Computed values

r2SCAN gives a (11-20)-oriented surface of rhombohedral sodium molybdenum oxide (NaMoO2) in R-3m, #166 (7.1 Å film) a density of states N(E) averaged over approximately EF ± 0.2 eV of 0.188 states/eV per atom.
PBE+SOC gives L12 Ir3Zr a density of states N(E) averaged over approximately EF ± 0.2 eV of 0.738 states/eV per atom and an average electron speed at the Fermi level of 4.677 10⁵ m/s.
LDA (VWN) predicts that a (010)-oriented film of intermetallic TaNb (about 14 Å thick ({110} on the underlying cubic axes), with Hf for the outermost Nb) has a density of states N(E) averaged over approximately EF ± 0.2 eV of 1.426 states/eV per atom.
PBEsol predicts that a (11-20)-oriented surface of hexagonal hafnium molybdenum nitride (HfMoN2) in P-6m2, #187 (6.0 Å film) has a density of states N(E) averaged over approximately EF ± 0.2 eV of 0.891 states/eV per atom.
PBEsol gives a Heusler Co2MnSi(110) slab in Fm-3m, #225 (7.9 Å film) a density of states N(E) averaged over approximately EF ± 0.2 eV of 0.695 states/eV per atom, a degree of spin polarisation around EF of 15.49 % and a highest spin moment of any atom of 3.356 Bohr magnetons.
r2SCAN gives a (100)-oriented film of intermetallic Lu2Pd2In (about 8 Å thick (on the ordered crystal's own axes)) (remark: doubtful) a density of states N(E) averaged over approximately EF ± 0.2 eV of 0.586 states/eV per atom.
BLYP gives a (001)-oriented surface of palladium (Pd) (7.8 Å film) a density of states N(E) averaged over approximately EF ± 0.2 eV of 2.066 states/eV per atom.
PBE predicts that the (110) surface of rock-salt HfC in Fm-3m (8.1 Å film) has a density of states N(E) averaged over approximately EF ± 0.2 eV of 0.414 states/eV per atom.
r2SCAN gives ZrV2N3 in P-3m1 a density of states N(E) averaged over approximately EF ± 0.2 eV of 0.713 states/eV per atom.
PBE gives a (11-20)-oriented surface of rhombohedral manganese mercury telluride (MnHgTe2) in R3m, #160 (9.1 Å film) (remark: not the ground state; doubtful) a density of states N(E) averaged over approximately EF ± 0.2 eV of 0.057 states/eV per atom and a degree of spin polarisation around EF of -30.06 %.
PBE predicts that tetragonal dicobalt boride (Co2B) in I4/mcm, #140 has a density of states N(E) averaged over approximately EF ± 0.2 eV of 1.026 states/eV per atom, a degree of spin polarisation around EF of -49.58 % and a highest spin moment of any atom of 1.047 Bohr magnetons. In the lab, it shows an ordered moment of 0.8 μB (tetragonal CuAl2-type, for Co).
r2SCAN predicts that monoclinic Ge3Sn in P21/m, #11 has a density of states N(E) averaged over approximately EF ± 0.2 eV of 0.094 states/eV per atom.